Calculated properties

r2SCAN run on KAlSb4 (space group Pnma) finished: elastic shear modulus = 17 GPa, Young modulus = 41 GPa
r2SCAN run on Zr2Co12P7 (space group P-6) finished: elastic shear modulus = 119 GPa, Young modulus = 305 GPa
r2SCAN run on Sr2Pt4In3 (space group Cmce) finished: elastic shear modulus = 29 GPa, Young modulus = 79 GPa
r2SCAN run on La2Mo3O12 (space group C2/c) finished: elastic shear modulus = 29 GPa, Young modulus = 75 GPa
r2SCAN run on MnCoAl5 (space group P4/mmm) finished: elastic shear modulus = 72 GPa, Young modulus = 176 GPa
r2SCAN run on Nd2Si2O7 (space group C2/m) finished: elastic shear modulus = 40 GPa, Young modulus = 109 GPa; vs lab value: Nd2Si2O7 (type A, P41): Young's modulus = 153 GPa (ceramic, 300 K, nanoindentation)
r2SCAN run on M'-type GdTaO4 finished: elastic shear modulus = 74 GPa, Young modulus = 193 GPa
r2SCAN+rVV10 run on Sn2BiTe (space group R-3m) finished: elastic shear modulus = 17 GPa, Young modulus = 46 GPa
r2SCAN run on Pd7Sb (space group Fm-3m) finished: elastic shear modulus = 33 GPa, Young modulus = 94 GPa
r2SCAN run on FeCoB2 (space group P2_1/m) finished: elastic shear modulus = 158 GPa, Young modulus = 396 GPa
r2SCAN+rVV10 run on Y2RhAg (space group P4/mmm) finished: elastic shear modulus = 30 GPa, Young modulus = 81 GPa
PBEsol run on La5B2O2N4 (space group C2/m) finished: elastic shear modulus = 75 GPa, Young modulus = 190 GPa